DFT results

We ran rVV10 on fluorite-type magnesium hydride and found that its bulk modulus B is 60 GPa. Experimentally, MgH2 (PbO2 type) has a bulk modulus of 44 GPa.

When Fe2P2O7 (C2/m) (+1% uniaxial strain along [010], other dimensions held) is calculated with HSE06, the largest atomic spin magnetic moment is 3.729 μ_B, the total energy per atom referenced to zero strain is 0.416 meV/atom and the axial stress under uniaxial loading (tensile positive) is 1.710 GPa.

When monoclinic B2SbAs (Cm) (+2% uniaxial strain parallel to [100]) is calculated with HSE06, the computed electronic band gap is 1.20 eV.

We ran TM on tetragonal Nb2Rh3 (I4/mmm) and found that its DOS within ~0.2 eV of EF is 0.805 states/eV per atom.

We ran r²SCAN on orthorhombic Ba2LaAu (Pmmn) and found that its mean atomic volume is 45.0 Å³/atom.

When tetragonal Zn2InAs2 (I4/mmm) is calculated with LDA (remark: without LO-TO splitting), the ω_max(Γ) is 201 cm^-1.

When rhombohedral Ge2SiC (R-3m) (under 2 GPa) is calculated with rev-vdW-DF2, the mean atomic volume is 17.8 Å³/atom.

We ran r²SCAN on hcp nickel (-2% isotropic strain within the (10-10) plane) and found that its net spin moment is 0.72 μ_B/atom. When unstrained Ni (Fm-3m) is measured, the saturation moment per atom is 0.6 μB (bulk).

When orthorhombic YSeCl (Pmmn) is calculated with r2SCAN+D3(BJ), the mean atomic volume is 28.5 Å³/atom.

We ran r²SCAN on tetragonal Zr4PtIn2Ga (P4/mmm) and found that its DOS within ~0.4 eV of EF is 0.675 states/eV per atom and its configurational energy (I4/mmm ordering taken as zero) is -22.52 meV/atom.

We ran N12 on TlSe-type InGaSe2 (under 0.5 GPa) and found that its mean atomic volume is 24.7 Å³/atom.

We ran PBEsol on trigonal barium antimonate (P-31m) and found that its theoretical density is 5.587 g/cm3, its ⟨dNN⟩ is 2.085 Å, its length of lattice vector a is 5.335 Å, its lattice constant c is 5.750 Å and its mean distance d_avg of the 6 nearest atoms from the Ba site is 2.689 Å. When it is measured, a = 5.304, c = 5.76 Å (294 K, diffraction).

We ran r²SCAN on tetragonal LiAgCrO4 (I-4) (+2.4% uniaxial strain parallel to [001]) and found that its photon energy at which the absorption coefficient reaches 10 μm⁻¹ is 1.977 eV, its reflectivity at 589 nm is 29.45 %, its index of refraction at 589 nm is 3.136, its 589 nm extinction coefficient is 0.821, its index of refraction at 193 nm is 1.796 and its 193 nm extinction coefficient is 0.958.

We ran PBEsol on tetragonal Pt8Ag (I4/mmm) (at the lattice parameters of Fe8Ag) and found that its ⟨dNN⟩ is 2.478 Å and its average distance from the Pt site to its first coordination shell is 2.627 Å.

We ran MACE-MPA-0 (machine-learned potential) on hexagonal NbCrPt6 (P-6m2) and found that its mean atomic volume is 15.5 Å³/atom.

We ran MS1 on trigonal Nb4Ta3Mo2 (P-3m1) and found that its heat of formation is -0.06 eV per atom.

When tetragonal Ta4Mo3 (I4/mmm) (+1% uniaxial strain parallel to [100]) is calculated with EAM (force field), the total energy per atom referenced to zero strain is 0.940 meV/atom and the axial stress under uniaxial loading (tensile positive) is 1.784 GPa.

When triclinic C28H14S2 (P-1) is calculated with rVV10 (remark: doubtful: the cell isn't fully relaxed), the hole eff. mass (directional harmonic avg.) is 2.179 mₑ.

When triclinic C14H8Fe2N6O4S4 (P-1) (under 4 GPa) is calculated with r2SCAN+D3(BJ), the mean atomic volume is 10.5 Å³/atom. As measured, C14H8Fe2N6O4S4 (P-1) at ambient pressure has a volume of 12.81 Å³/atom (273 K, diffraction).

When triclinic IBr3 (P-1) is calculated with HSE06+D3, the computed minimum vertical band gap is 2.366 eV and the hole eff. mass (directional harmonic avg.) is 2.051 mₑ.

When orthorhombic Ti3NbMn4 (Pmmm) is calculated with r²SCAN, the DOS within ~0.2 eV of EF is 0.953 states/eV per atom.

We ran PBEsol on SnSb2O6 (P-31m) and found that its hole eff. mass (directional harmonic avg.) is 0.578 mₑ, its modulus of rigidity (Hill average) is 43.86 GPa, its modulus of elasticity (Hill average) is 115.2 GPa, its elastic stiffness coefficient c11 is 229.3 GPa and its elastic stiffness coefficient c12 is 117.8 GPa.

We ran HSE12s on cubic Hf4BP3 (Pm-3m) (under 4.5 GPa) and found that its computed electronic band gap is 0.00 eV.

We ran r2SCAN+rVV10 on Mg2GeSiO6 (Cc) (+1.2% uniaxial strain along [001]) and found that its computed minimum vertical band gap is 4.218 eV.

When tetragonal Ni4InSn2Sb (I4/mmm) is calculated with MACE-MPA-0 (machine-learned potential), the heat of formation is 0.09 eV per atom.

We ran MACE-MPA-0 (machine-learned potential) on ZrAl3-type MnPd3 (remark: not the ground state) and found that its heat of formation is -0.24 eV per atom.

When orthorhombic IrRh3Al12 (Imm2) (under +5.4% shear between [100] and [001]) is calculated with BEEF-vdW, the DOS within ~0.4 eV of EF is 0.223 states/eV per atom, the total energy per atom referenced to zero strain is 4.645 meV/atom and the tangential stress is 1.919 GPa.

When CBrN (Pmmn) (at 1.5 GPa) is calculated with HSE06+D3, the length of lattice vector a is 3.817 Å, the lattice parameter b is 5.649 Å, the lattice constant c is 5.670 Å, the theoretical density is 2.878 g/cm3, the ⟨dNN⟩ is 1.362 Å and the average distance from the Br site to its first coordination shell is 1.772 Å.

When Ga4SbBi3 (R3m) (+3.38% shear strain between [1-100] and [0001]) is calculated with optPBE-vdW, the DOS within ~0.2 eV of EF is 0.088 states/eV per atom.

When hexagonal ZrVS2Se2 (P-6m2) is calculated with HSE06+D3(BJ), the computed electronic band gap is 0.00 eV.

We ran r2SCAN+rVV10 on rhombohedral CS14 (R-3m) (under 4 GPa) and found that its mean atomic volume is 21.1 Å³/atom. Measurements on CS14 (R-3m) at ambient pressure find a volume of 25.30 Å³/atom (diffraction).

When tetragonal MnRu5Si4 (P4/mmm) is calculated with SevenNet-0 (machine-learned potential) (remark: not the ground state), the heat of formation is -0.54 eV per atom.